Simulation summary

According to HISS, chalcopyrite magnesium silicon nitride (I4̄2d) (remark: without LO-TO splitting) has a highest zone-center phonon frequency of 932 cm⁻¹. Experimentally, MgSiN2 (wurtzite-derived orthorhombic, Pna21) has a highest zone-centre phonon of 1026 cm⁻¹ (powder, Raman).